{"compound": "tetragonal TiRh", "system": "+2.4% biaxial strain in the (001) plane", "method": "SevenNet-0 (machine-learned potential)", "mean atomic volume [Å3/atom]": 15.1, "observed": "unstrained TiRh (P4/mmm): volume 14.60 Å³/atom (diffraction)"}